Computed values

RS-DDH gives cubic HfPtSi (F-43m, #216) a computed minimum vertical band gap of 2.510 eV.

r2SCAN predicts that cubic K2HfTeO6 (Fm-3m, #225) has an a of 8.008 Å, a mass density of 6.212 g/cm³, a mean nearest-neighbour (NN) spacing of 2.123 Å, a minimum distance from O to its nearest neighbors of 1.926 Å and a distance from O to its farthest first-shell neighbor of 2.078 Å.

rVV10 predicts that SrBi2O4 (C2/m) (+1% uniaxial strain along [001]) has a mean atomic volume of 18.6 Å^3/atom.

r2SCAN gives tetragonal Mg5InSi (P4/mmm, #123) (remark: doubtful: the k-mesh, or the interpolation on it, may be too coarse) a DOS near EF (about ±0.2 eV) of 0.305 states/eV per atom.

r2SCAN predicts that monoclinic KRbMgZn2Se4 (Cm, #8) has a total (electronic + ionic) dielectric constant of 14.9.

HSE06 predicts that Rb2NaInICl3 (Pm) has a mass density of 3.065 g/cm³, a mean nearest-neighbour (NN) spacing of 3.046 Å, an a of 8.354 Å, a cell parameter along the b axis of 4.481 Å, a unit-cell parameter c of 8.497 Å and a lattice angle β of the conventional cell of 112.6 degrees.

LDA gives marcasite FeTe2 a computed energy gap of 0.00 eV. Measurements on FeTe2 (Pnnm) find a band gap of 0.35 eV (electrical transport).

TM gives CsRbHfBr6 (I-4) (remark: doubtful) a formation enthalpy of -1.90 eV per atom.

r2SCAN gives cubic AgSnSb (F-43m, #216) a formation enthalpy of 0.13 eV per atom.

BEEF-vdW predicts that TiMo2CN2 (P3m1) (remark: doubtful: the cells may be in different spin or electronic states, so their differences needn't come from the stated change) has a DOS near EF (about ±0.2 eV) of 0.349 states/eV per atom.

HISS predicts that trigonal RhCu2 (P-3m1, #164) has a mean atomic volume of 12.6 Å^3/atom.

HSE06 gives monoclinic ScNbO4 (C2/m, #12) (+2.4% (001) biaxial strain) a distance from Nb to its farthest first-shell neighbor of 2.268 Å and an out-of-plane strain normal to (001) of -1.376 %.

r2SCAN gives cubic LiTiPtTl (F-43m, #216) a formation enthalpy of -0.52 eV per atom.

PET-OMat-S+D3(BJ) (machine-learned potential) gives orthorhombic Rb2PdS2 (Immm, #71) (remark: without LO-TO splitting) a highest phonon wavenumber at q = 0 (without LO–TO splitting) of 318 cm^-1.

BLYP gives cubic Mg2HgSn (Fm-3m, #225) a formation enthalpy of -0.13 eV per atom.

SG4 predicts that rhombohedral ordered In0.2Ga0.8P (R3m, #160) ([0001] axis strained uniaxially by +1%) has a mean atomic volume of 21.1 Å^3/atom.

r2SCAN gives rhombohedral NaScPb2O6 (R3, #146) (+1% (10-10) biaxial strain) a total (electronic + ionic) dielectric constant of 15.6.

r2SCAN predicts that cubic PtZnAgSb (F-43m, #216) has a lowest zone-center optical phonon frequency (negative if imaginary) of -38.95 cm^-1.

GW (G₀W₀@PBE) gives tetragonal K2HgSe2 (I4/mmm, #139) a computed minimum vertical band gap of 3.421 eV.

PET-OMAD-S (machine-learned potential) predicts that Ca4GeTe5 (I4) has a formation enthalpy of -1.32 eV per atom.

rev-vdW-DF2 predicts that trigonal LaYGa2Si2 (P-3m1, #164) has a DOS near EF (about ±0.2 eV) of 0.233 states/eV per atom.

HSE12s predicts that tetragonal ZrAuGe2 (P4/nmm, #129) has a mean atomic volume of 18.0 Å^3/atom.

r2SCAN predicts that Ru3Al (Fm-3m) has a mass density of 9.852 g/cm³, a mean nearest-neighbour (NN) spacing of 2.624 Å, an a of 6.061 Å and a mean distance between the ruthenium site and the 8 closest atoms of 2.624 Å.

PBEsol+DMFT predicts that hexagonal Ti2Se (P63/mmc, #194) has a maximum long-time d-shell magnetic moment in the paramagnetic phase of 0.100 μ_B, a largest instantaneous d-shell magnetic moment of 1.632 μ_B and a quasi-particle mass in units of the bare band mass of 1.214.

PBEsol predicts that tetragonal FeNi2HgN (P4/mmm, #123) has a bulk modulus B of 207 GPa.

r2SCAN gives MgPt2In (P4/mmm) a ħω_p (directional average) of 7.299 eV, a free-carrier plasma energy in the ab plane of 8.095 eV, a free-carrier plasma energy in the c direction of 5.364 eV, a ρ0λ averaged over transport directions of 10.79 10⁻¹⁶ Ω m², a basal-plane ρλ of 8.718 10⁻¹⁶ Ω m² and an out-of-plane (c-axis) ρλ product of 20.56 10⁻¹⁶ Ω m².

r2SCAN predicts that 9R-BaRuO3 (R-3m, #166) (+3.6% shear deformation between [1-100] and [11-20]) has a mean nearest-neighbour (NN) spacing of 2.155 Å, a minimum distance from Ba to its nearest neighbors of 2.831 Å and a distance from Ba to its farthest first-shell neighbor of 2.993 Å.

HSE06 predicts that ZnAl2O4 spinel (Fd-3m, #227) has a computed energy gap of 5.98 eV.

PBEsol gives CdZn5SSe5 (Cm) (remark: without LO-TO splitting) a highest phonon wavenumber at q = 0 (without LO–TO splitting) of 307 cm^-1.

HISS gives tetragonal Sc3Ir2Ga (P4/mmm, #123) a computed energy gap of 0.00 eV.

vdW-DF3-opt2 predicts that La2Ni2GeAs (P-6m2) has a DOS near EF (about ±0.2 eV) of 0.654 states/eV per atom.

PBEsol predicts that orthorhombic MoCo (Pmma, #51) has a mean atomic volume of 12.5 Å^3/atom.